When PdPt6Ni5 in Immm is calculated with EAM (force field), the volume is 13.0 A^3/atom.

We ran TPSS on B4NP2As in P3m1 (at 5 GPa) and found that its volume is 10.6 A^3/atom.

We ran PET-MAD-S 1.6 (machine-learned potential) on Sc5Zn4Al in P4/mmm and found that its volume is 18.7 A^3/atom.

We ran GGA-PBEsol on Cr3Fe in Cmcm (under biaxial strain of -1.6% in the (001) plane) and found that its volume is 10.8 A^3/atom.

We ran r²SCAN on PbSn2Mg2Te5 in I4mm and found that its volume is 30.8 A^3/atom.

When La2SiBr2 in R-3m is calculated with optB88-vdW, the volume is 33.6 A^3/atom.

When HfTe2I2 in P-1 is calculated with HSE06+D3, the volume is 35.5 A^3/atom.

When SbGaO3 in P4mm is calculated with r2SCAN+D3(BJ), the volume is 12.2 A^3/atom.

When C2H6Zn (P21/c) is measured, the volume is 10.61 Å³/atom (150 K, diffraction). We ran r2SCAN+D3(BJ) on C2H6Zn in P21/c and found that its volume is 9.3 A^3/atom.

Experimentally, Bi4Ge3O12 (I-43d) has a volume of 15.34 Å³/atom (diffraction). We ran MACE-MPA-0+D3(BJ) (machine-learned potential) on Bi4Ge3O12 in I4/mmm and found that its volume is 12.2 A^3/atom.

When CrFe2Ni5 in I4/mmm (-2% biaxial strain in the (001) plane) is calculated with GGA-PBEsol (remark: doubtful), the volume is 10.5 A^3/atom.

When Li3MgV2Pd18 in I4mm is calculated with r²SCAN, the volume is 14.6 A^3/atom.

When MgBePb2P4 in I-4 is calculated with PBEsol0, the volume is 22.7 A^3/atom.

We ran r²SCAN on ZrTiFe2Ir2Ga2 in P-4m2 and found that its volume is 14.0 A^3/atom.

We ran HSE on Ca3Ga3Si2SbO14 in P321 and found that its volume is 12.4 A^3/atom.

We ran r2SCAN+rVV10 on Ge6SnSe8 in R-3 and found that its volume is 25.9 A^3/atom.

We ran r²SCAN on LiLa2TaO6 in P21/c and found that its volume is 12.9 A^3/atom.

As measured, V2O3 (R-3c) has a volume of 9.91 Å³/atom (diffraction). We ran DFT-LDA on rhombohedral V2O3 (remark: doubtful) and found that its volume is 9.1 A^3/atom.

When Ti2V2C3 in R3m (under biaxial strain of +2% in the (0001) plane) is calculated with GFN1-xTB (tight binding), the volume is 10.1 A^3/atom.

When SnSc2Se2Te2 in C2 (C2-type ordering) is calculated with SevenNet-0+D3(BJ) (machine-learned potential), the volume is 27.7 A^3/atom.

When Zr2FePd in P4/mmm (spins parallel) is calculated with r²SCAN, the volume is 17.6 A^3/atom.

We ran BLYP on Ba8InN4 in R-3m and found that its volume is 37.1 A^3/atom.

We ran GGA-PBEsol on Ta3WB3 in R3m and found that its volume is 12.7 A^3/atom.

When unstrained CdSe (P63mc) is measured, the volume is 28.05 Å³/atom (diffraction). We ran GGA-PBEsol on wurtzite CdSe in P63mc (+2.4% uniaxial strain along [1-100]) and found that its volume is 28.3 A^3/atom.